Calculated properties

With r2SCAN+rVV10, we obtain for AlB5N3As3 (space group Amm2, #38) a DOS near EF (about ±0.4 eV) of 0.191 states/eV per atom. With MACE-MPA-0 (machine-learned potential), we obtain for Cu2ZnSiS4 (space group Pc) (-4.5% biaxial strain in the (001) plane) a volume per atom of 17.7 Å3/atom. In experiments on unstrained Cu2ZnSiS4 (Pmn21), the volume is 18.26 Å³/atom (296 K, diffraction). Calculations on Mg2CoAl (space group P63/mmc, #194) (in the unit cell of Mg2PtAl) with HISS yield a stiffness matrix element C33 of 58.44 GPa, a stiffness matrix element C44 of 34.98 GPa, a Voigt-Reuss-Hill Poisson ratio ν_VRH of 0.314, a polycrystalline longitudinal elastic wave velocity vl of 5.232 km/s, a transverse acoustic velocity vT in polycrystalline form of 2.726 km/s and a Debye temperature from elastic wave velocities of 348.9 K. Calculations on Hf2FePdP2 (space group P-4m2, #115) with MS1 yield a volume per atom of 16.3 Å3/atom. Calculations on Hf2CN (space group C2/m, #12) with LAK yield a DOS near EF (about ±0.2 eV) of 0.206 states/eV per atom. Calculations on LaTiFe2Ge2 (space group P-3m1, #164) with HSE06 yield a calculated electronic band gap of 0.00 eV. With r²SCAN, we obtain for Cs6GaBAs4 (space group C2, #5) (remark: doubtful) a hole effective mass (harmonic mean over directions) of 2.018 m_e. Calculations on Cu3AsSe4 (space group P-43m, #215) with PBEsol yield a volume per atom of 21.2 Å3/atom. Calculations on Sr2Mn4SnSi3 (space group Amm2, #38) with PET-OMat-S (machine-learned potential) yield a ΔHf of -0.26 eV per atom. Calculations on LuVNO (space group P4/mmm, #123) (ε_biax = +3% in the (001) plane) with HSE06 yield a magnetic moment of 0.00 μB per atom. With r2SCAN+rVV10, we obtain for Ta7Ge (space group Pm-3, #200) (in the unit cell of V7Ge) a DOS near EF (about ±0.2 eV) of 0.725 states/eV per atom. Calculations on C28H16S2 (space group P21/c, #14) (at a pressure of 6 GPa) with r²SCAN yield a calculated minimum direct band gap of 1.942 eV. Calculations on PtMoSe4 (space group C2/m, #12) with r2SCAN+rVV10 yield a volume per atom of 21.3 Å3/atom. Calculations on YMoN3 (space group Ama2, #40) with BEEF-vdW yield a volume per atom of 14.9 Å3/atom. Calculations on Sc4Ag2NiAl (space group R-3m, #166) with PBEsol yield a DOS near EF (about ±0.2 eV) of 0.783 states/eV per atom, a GH of 34.75 GPa, a modulus of elasticity (Hill average) of 92.92 GPa, a stiffness matrix element C11 of 145.2 GPa, a stiffness matrix element C12 of 83.89 GPa and a stiffness matrix element C13 of 55.35 GPa. Calculations on Rh3VAs4 (space group Pm, #6) with PBEsol yield a magnetic moment of 0.06 μB per atom. With PBEsol, we obtain for InS (indium(II) sulfide) (space group Pnnm, #58) (+0.5% strain applied along the [001] axis) (remark: doubtful: it relaxed to a cell whose proportions differ from the given one's by over 8%) a volume per atom of 22.9 Å3/atom. As measured, unstrained InS (Pnnm) has a volume of 23.29 Å³/atom (diffraction). With HSE06, we obtain for Ru5Co2Ni5 (space group C2/m) (on the lattice of Fe5Co2Ni5) a DOS near EF (about ±0.4 eV) of 0.519 states/eV per atom, a spin polarization near EF of -1.77 % and a maximum local spin moment of 2.122 Bohr magnetons. Calculations on C10H10Cl4N2Zn (space group P21/c, #14) with rVV10 yield a volume per atom of 12.3 Å3/atom. Measurements on C10H10Cl4N2Zn (P21/c) find a volume of 12.59 Å³/atom (173 K, diffraction). With GW (G0W0 from PBE), we obtain for MgCN2 (magnesium carbodiimide) (space group R-3m, #166) (-1% strain applied along the [0001] axis) a calculated electronic band gap of 6.22 eV. Calculations on Pb2Sn2MgS5 (space group R3m, #160) with optB88-vdW (remark: doubtful: the gap is so narrow that the bands may be crossed or inverted) yield a calculated electronic band gap of 0.08 eV. Calculations on CaSe2 (space group C2/c, #15) with PBEsol yield a volume per atom of 24.9 Å3/atom. Calculations on CoNiCu3 (space group Imm2, #44) with r²SCAN yield a magnetic moment of 0.48 μB per atom. Calculations on TiTcNiAl (space group F-43m, #216) with WC yield a ΔHf of -0.54 eV per atom.